1. LaPd (space group Cmcm): RPBE unit-cell edge length a 4.0255 angstrom, length of lattice vector b 11.2743 angstrom, lattice parameter c 4.7256 angstrom; vs lab value: a = 3.947, b = 11.036, c = 4.663 Å (Guinier powder diffraction, on the paper's own axes)
2. Y-substituted polar orthorhombic ZrO2 with Y on 6.25% of cation sites and 1.56% of the O sites vacant to compensate it, (001) film at +1% biaxial strain, one quasi-random Zr30Y2O63 cell: LDA (remark: not checked against measurements) cell parameter a 5.273 angstrom, unit-cell dimension along the b axis 5.082 angstrom, lattice constant c 5.025 angstrom
3. HfCo2Si2 (space group I4/mmm): RPBE unit-cell edge length a 3.7563 angstrom, lattice parameter c 9.6753 angstrom
4. layered hexagonal polymorph of AlN (kept unbuckled) with boron on 25% of all metal sites (those of one basal plane filled before the adjacent plane is started), stress-free, Al36B12N48 cell: LDA (remark: not checked against measurements) cell parameter a 3.270 angstrom, lattice constant c 3.961 angstrom
5. layered hexagonal phase of AlN containing calcium at 4.17% and vanadium at 2.08% of the cation sites, constrained to stay flat, stress-free, one quasi-random Al45Ca2VN48 cell: LDA (remark: not checked against measurements) cell parameter a 3.305 angstrom, lattice constant c 4.138 angstrom
6. Dy-doped wurtzite AlN with Dy on 4.17% of cation sites, stress-free, one quasi-random Al46Dy2N48 cell: r2SCAN+rVV10 (remark: not checked against measurements) cell parameter a 3.133 angstrom, lattice constant c 5.005 angstrom
7. MgO/BeO superlattice (rock salt, (111) orientation), 1 and 1 cation planes in turn, stress-free, space group R32, pseudocubic axes a ≤ b ≤ c: LDA (remark: not checked against measurements; the rock-salt cell is probably only metastable; the structure is a saddle, not a minimum) lattice parameter along the a axis 3.929 angstrom, length of lattice vector b 3.929 angstrom, lattice parameter c 3.929 angstrom, volume per formula unit 15.16 Å³, largest cell-angle deviation Δθ_max from 90° 0.5 °
8. sphalerite-type GaN with Li and Zr occupying 2.08% and 4.17% of the cation sublattice, respectively, stress-free, one quasi-random Ga45Zr2LiN48 cell: LDA (remark: not checked against measurements) cell parameter a 4.478 angstrom
9. Hf-substituted perovskite SrTiO3 (1 Hf on Ti sites per 8 formula units), stress-free, space group R3, pseudocubic axes a ≤ b ≤ c: PBEsol (remark: not checked against measurements) lattice parameter along the a axis 3.920 angstrom, length of lattice vector b 3.920 angstrom, lattice parameter c 3.920 angstrom, volume per formula unit 60.23 Å³, average bond angle at anions shared by neighboring octahedra 166.9 °, largest cell-angle deviation Δθ_max from 90° 0.1 °
10. polar orthorhombic (Pca2_1) ZrO2, Y on 12.5% of cation sites, Ge on 6.25% of cation sites, compensating O vacancies on 3.12% of O sites, stress-free, one quasi-random Zr26Y4Ge2O62 cell: HSE06 (remark: not checked against measurements; the polar phase is strongly distorted) cell parameter a 5.260 angstrom, unit-cell dimension along the b axis 5.099 angstrom, lattice constant c 5.126 angstrom
11. LaCu2 (space group P6/mmm): RPBE unit-cell edge length a 4.396 angstrom, lattice parameter c 3.9063 angstrom; vs lab value: a = 4.346, c = 3.82 Å (300 K, powder X-ray diffraction)
12. wurtzite BeO with Mg on 25% of the cation sites, stress-free, one quasi-random Be36Mg12O48 cell: r2SCAN+rVV10 (remark: not checked against measurements) cell parameter a 2.844 angstrom, lattice constant c 4.504 angstrom
13. Al-substituted polar orthorhombic Hf0.5Zr0.5O2 with Al on 18.8% of cation sites and 4.69% of the O sites vacant to compensate it, stress-free, one quasi-random Hf13Zr13Al6O61 cell: LDA (remark: not checked against measurements) cell parameter a 5.128 angstrom, unit-cell dimension along the b axis 4.931 angstrom, lattice constant c 5.012 angstrom
14. sphalerite-type AlN with Mg and Si occupying 8.33% and 8.33% of the cation sublattice, respectively, stress-free, one quasi-random Al40Mg4Si4N48 cell: r2SCAN+rVV10 (remark: not checked against measurements) cell parameter a 4.372 angstrom
15. Al-substituted polar orthorhombic Hf0.5Zr0.5O2 with Al on 6.25% of cation sites and 1.56% of the O sites vacant to compensate it, (001) film at -2% biaxial strain, one quasi-random Hf15Zr15Al2O63 cell: LDA (remark: not checked against measurements) cell parameter a 5.075 angstrom, unit-cell dimension along the b axis 4.878 angstrom, lattice constant c 5.071 angstrom
16. LiRh2Ge (space group Fm-3m): r2SCAN unit-cell edge length a 5.860 angstrom
17. MgO (rock salt), (111) film at +1% biaxial strain, space group R-3m, pseudocubic axes a ≤ b ≤ c: r2SCAN+rVV10 (remark: not checked against measurements) lattice parameter along the a axis 4.210 angstrom, length of lattice vector b 4.210 angstrom, lattice parameter c 4.210 angstrom, volume per formula unit 18.65 Å³, largest cell-angle deviation Δθ_max from 90° 0.5 °
18. Mg/Ge co-substituted wurtzite GaN with cation-site fractions of 16.7% Mg and 16.7% Ge, stress-free, one quasi-random Ga32Mg8Ge8N48 cell: PBEsol (remark: not checked against measurements) cell parameter a 3.204 angstrom, lattice constant c 5.197 angstrom
19. Be-substituted polar orthorhombic ZrO2 with Be on 3.12% of cation sites and 1.56% of the O sites vacant to compensate it, (111) film at +2% biaxial strain, one quasi-random Zr31BeO63 cell: r2SCAN+rVV10 (remark: not checked against measurements) cell parameter a 5.314 angstrom, unit-cell dimension along the b axis 5.120 angstrom, lattice constant c 5.098 angstrom
20. Er-doped layered hexagonal AlN (33.3% of cation sites, layers held flat), stress-free, one quasi-random Al32Er16N48 cell: r2SCAN (remark: not checked against measurements) cell parameter a 3.513 angstrom, lattice constant c 4.536 angstrom
21. Sc-doped wurtzite GaN with Sc on 41.7% of cation sites, (0001) film at -1% biaxial strain, one quasi-random Ga28Sc20N48 cell: LDA (remark: not checked against measurements) cell parameter a 3.270 angstrom, lattice constant c 5.191 angstrom
22. Sc-doped layered hexagonal AlN (25% of cation sites, layers held flat), clamped to the wurtzite phase's (0001) plane at +1% biaxial strain, one quasi-random Al36Sc12N48 cell: PBEsol (remark: not checked against measurements) cell parameter a 3.259 angstrom, lattice constant c 4.404 angstrom
23. rock salt ZnO with uncompensated vacancies on 6.25% of the O sites, stress-free, Zn48O45 cell: LDA (remark: not checked against measurements; an electronic state is unsure) cell parameter a 4.203 angstrom
24. CaTiO3 in the perovskite structure with 2 La and 2 Sc substituting for Ca and Ti, respectively, per 8 f.u., one quasi-random cell, stress-free, space group P1, pseudocubic axes a ≤ b ≤ c: LDA (remark: not checked against measurements) lattice parameter along the a axis 3.822 angstrom, length of lattice vector b 3.834 angstrom, lattice parameter c 3.838 angstrom, volume per formula unit 56.22 Å³
25. w-Al0.67Sc0.33N:(Ca,O) with Ca substituting 8.33% of cations and O substituting 8.33% of anions, stress-free, one quasi-random Al28Sc16Ca4N44O4 cell: PBEsol (remark: not checked against measurements) cell parameter a 3.320 angstrom, lattice constant c 5.003 angstrom
26. wurtzite Al0.75Sc0.25N with Hf on 4.17% of the cation sites and C on 4.17% of the anion sites, stress-free, one quasi-random Al34Sc12Hf2C2N46 cell: r2SCAN (remark: not checked against measurements) cell parameter a 3.258 angstrom, lattice constant c 4.996 angstrom
27. wurtzite GaN with Sc on 25% of the cation sites, (0001) film at -2% biaxial strain, one quasi-random Ga36Sc12N48 cell: PBEsol (remark: not checked against measurements) cell parameter a 3.203 angstrom, lattice constant c 5.289 angstrom
28. Sr-substituted polar orthorhombic Hf0.5Zr0.5O2 with Sr on 3.12% of cation sites and 1.56% of the O sites vacant to compensate it, (111) film at +2% biaxial strain, one quasi-random Zr16Hf15SrO63 cell: LDA (remark: not checked against measurements) cell parameter a 5.246 angstrom, unit-cell dimension along the b axis 5.046 angstrom, lattice constant c 5.069 angstrom
29. rutile TiO2 with 2 Nd for Ti and 1 O vacancy in 8 formula units, lowest arrangement found, stress-free, space group P1, the ideal rutile cell's axes a ≤ b: PBEsol (remark: not checked against measurements; the rutile cell is partly reconstructed) lattice parameter along the a axis 5.074 angstrom, length of lattice vector b 5.078 angstrom, lattice parameter c 3.027 angstrom, volume per formula unit 37.91 Å³, largest cell-angle deviation Δθ_max from 90° 12.9 °
30. RP-structured Sr4Ti3O10, stress-free, space group Cmce, the ideal Ruddlesden-Popper cell's axes a ≤ b: LDA (remark: this method missed its lab check) lattice parameter along the a axis 3.849 angstrom, length of lattice vector b 3.849 angstrom, lattice parameter c 27.771 angstrom, volume per formula unit 205.72 Å³
31. polar orthorhombic (Pca21) ZrO2 with Lu on 6.25% of the cation sites and compensating vacancies on 1.56% of the O sites, (001) film at -2% biaxial strain, one quasi-random Zr30Lu2O63 cell: r2SCAN+rVV10 (remark: not checked against measurements) cell parameter a 5.169 angstrom, unit-cell dimension along the b axis 4.970 angstrom, lattice constant c 5.176 angstrom
32. BiScO3 crystallized in a perovskite lattice, stress-free, space group R3c, pseudocubic axes a ≤ b ≤ c: r2SCAN+rVV10 lattice parameter along the a axis 4.076 angstrom, length of lattice vector b 4.076 angstrom, lattice parameter c 4.076 angstrom, volume per formula unit 67.71 Å³